formula	space group	system	method	remark	result	measured
AgPd6AuSn4	C2/m, monoclinic	(001) biaxial strain, ε = -1%	PBEsol	-	longest Ag bond length in the first coordination shell 3.143 Å; ε⊥ (normal to the (001) plane) 1.587 %	-
rock-salt tantalum carbide	-	-	rSCAN	-	E_form -0.74 eV/atom	formation enthalpy -0.7442 eV/atom (298 K)
stannite copper cadmium tin sulfide	I-42m, tetragonal	-	PBEsol	-	cell volume per atom 20.8 Å3/atom	-
Ni3PdInBi	P3m1, trigonal	-	PBEsol	-	cell volume per atom 14.8 Å3/atom	-
rock-salt SiC	Fm-3m	-	PBE	-	second-order elastic constant C44 298.0 GPa; ν (Hill average) 0.183; longitudinal acoustic velocity (polycrystalline average) 11.29 km/s; vt (polycrystal) 7.034 km/s; elastic Debye temperature θD 1138 K	SiC (3C, F-43m): Debye temperature 1200 K (300 K); SiC (phase not stated): Poisson's ratio 0.14 (ceramic grade SiC-2), longitudinal speed of sound 11.82 km/s (ceramic, 293 K, sintered), transverse speed of sound 7.27 km/s
Sn6SiC3	R3m, rhombohedral	-	LAK	doubtful: it includes the strain energy of another functional's geometry	E_form 0.57 eV/atom	-
Al2NP	P3m1, trigonal	-	PBE+D3(BJ)	-	E_form -0.52 eV/atom	-
SrY	Cmmm, orthorhombic	-	PBEsol+U	-	cell volume per atom 38.1 Å3/atom	-
Heusler MnRu2Si	Fm-3m	+1.5% biaxial strain in the (001) plane	PET-OMat-S (machine-learned potential)	-	strain energy per atom 6.538 meV atom⁻¹; mean in-plane stress (negative in compression) 5.344 GPa	-
La2ScInO6	Fm-3m, cubic	-	r2SCAN	-	conduction-band effective mass 0.78 m_e	-
Pd5InP	P4/mmm, tetragonal	-	PBE	-	lattice constant a 3.981 Å; lattice constant c 7.020 Å; ρ_calc 10.12 g/cm^3; mean nearest-neighbour (NN) spacing 2.545 Å	a = 3.93, c = 6.927 Å (powder, Rietveld refinement)
rutile tin dioxide	P4_2/mnm, tetragonal	uniaxially strained by +1.6% along [001]	LAK	-	strain energy per atom 2.587 meV atom⁻¹; longitudinal stress in uniaxial tension (+) or compression (−) 5.072 GPa	-
SrNbO3	I4/mcm	on the lattice of SrRuO3	PBE	-	density of states within about 0.2 eV of the Fermi energy 0.249 states/eV per atom	-
L10 PtMn	-	-	LDA (VWN)	not the ground state	density of states within about 0.2 eV of the Fermi energy 0.767 states/eV per atom; average Fermi velocity 4.234 10⁵ m/s; near-EF spin polarization -4.69 %; largest on-site spin moment 3.637 Bohr magnetons	ordered moment 4.3 μB (for Mn, atomically ordered)
HfZrO4	P-4m2	+2% biaxial strain in the (001) plane	SevenNet-0+D3(BJ) (machine-learned potential)	-	strain energy per atom 14.88 meV atom⁻¹; mean in-plane stress (negative in compression) 10.50 GPa	-
Fe3Pt2	P4/mmm, tetragonal	ferromagnetic	PBEsol	-	E_form -0.13 eV/atom	-